Computed values

Compound, Symmetry, System, experiment, Theory, Remark, Calculated VBM–CBM gap [eV]
ZrTeSe4, "P2/m, No. 10", -, -, DFT-LDA, -, 0.7
stannite Ag2CdGeSe4, "I-42m, No. 121", "(100)-oriented surface, 5.9 Å film", -, DFT-LDA, -, 1.0
Mn3ReO6, "P21/c, No. 14", "(010)-oriented surface, 5.2 Å film", -, GGA-PBEsol, not the ground state, 0.0
Mo2ReS5Te, "Cm, No. 8", "nanosheet, 2 layers", -, vdW-DF-C09, -, 0.0
VBiO3, "Pnma, No. 62", "(100)-oriented surface, 5.6 Å film", -, HSE, -, 1.1
KInO2, P63/mmc, "(11-20) surface, 5.0 Å film", -, HISS, -, 3.8
Bi2S2Te, "Cm, No. 8", -, -, HSE06+D3, -, 1.3
Pb4GeTe5, "I4, No. 79", "(110)-oriented surface, 14.2 Å film", -, vdW-DF2, -, 1.1
chalcopyrite MgSiN2, I-42d, -, "MgSiN2 (wurtzite-type superstructure, orthorhombic, Pna21): band gap 5.6 eV (powder, X-ray absorption and emission spectroscopy)", evGW0@PBEsol, -, 5.0
Na2CN2, C2/m, "(010) surface, 4.9 Å film", -, GGA-PBEsol, -, 2.8
LaTi2Ga4, -, "(100) thin film, about 14 Å thick (on the ordered crystal's own axes)", -, r²SCAN, -, 0.0
Sc2S, "P63/mmc, No. 194", "(10-10)-oriented surface, 14.8 Å film", -, HSE, -, 0.0
Ir3Co2, "R-3m, No. 166", "(10-11)-oriented surface, 4.6 Å film", -, r²SCAN, -, 0.0
CrTiSiN, "R3m, No. 160", -, -, r²SCAN, -, 0.0
Li4Hf3TiRh4Pb4, P-43m, -, -, ωB97X, -, 5.4
AgPbTeF, "P4/nmm, No. 129", -, -, HSE, -, 1.5
KZn4P3, R-3m, "(11-20) surface, 6.0 Å film", -, r²SCAN, -, 0.9
Mg2MnI4Br2, "C2/m, No. 12", -, -, DFT-LDA, -, 1.2
CoCu4, -, "(0001) film, about 10 Å thick ({111} on the underlying cubic axes), with Ag for the outermost Cu", -, HSE, -, 0.0
TlAsS2, "P-1, No. 2", "nanosheet, 2 layers", "bulk TlAsS2 (lorandite, P21/c): band gap 1.8 eV", HSE12, -, 2.2
CsPdTe, "C2/m, No. 12", "(010)-oriented surface, 6.9 Å film", -, r²SCAN, -, 0.4
V5Si3, I4/mcm, "(101) surface, 6.3 Å film", "bulk V5Si3 (I4/mcm): band gap 0 eV (metallic, no gap)", GGA-PBEsol, -, 0.0
fluorite ceric oxide, -, "(111)-oriented surface, 12.5 Å film", bulk CeO2 (Fm-3m): band gap 3.2 eV (approximate value), HSEsol, -, 3.5
Ni2AuIn, "I-4m2, No. 119", -, -, r²SCAN, -, 0.0